DFT results

Compound, Symmetry, Theory, Result, experiment
MnBF₅, C2/c, r2SCAN+U, theoretical direct band gap 5.12 eV, -
VOHF, Pmn2₁, r2SCAN, net magnetization 0.0 μ_B/atom, -
Th₂Pb₃Cl₁₄, C2, PBE, mass density 2.09 g cm⁻³; cohesive energy 3.89 eV per atom, -
OsNi₄Ta₄B₂, Cmmm, PBE, theoretical bandgap energy 0.0 eV, -
FeLi₄SbO₆, C2, r2SCAN, E_f -2.0 eV per atom, -
nitratine (sodium nitrate), -, r2SCAN+rVV10, G-modulus 17 GPa; elastic modulus 44 GPa, "shear modulus 12 GPa (nitratine, single crystal, 298 K, isotropic average)"
calcium cyanamide, I4/mcm, r2SCAN, E_f -0.9 eV per atom, CaCN2 (R-3m): formation enthalpy -83.8 kcal/mol (298 K)
RbZnSb, P63/mmc, r2SCAN, mass density 4.48 g cm⁻³; cohesive energy 2.10 eV per atom, -
HgSnF8, P-1, HSE06, theoretical bandgap energy 1.7 eV, -
Th₆Na₁₁CsF₃₆, R3, r2SCAN, incompressibility 44 GPa, -
mercury tungstate, I4₁/amd, r2SCAN, theoretical bandgap energy 3.2 eV, -
copper oxychloride, C2/m, r2SCAN, mean atomic volume 10 Å³ per atom, Cu2(OH)3Cl (P21/c): volume 10.45 Å³/atom (diffraction)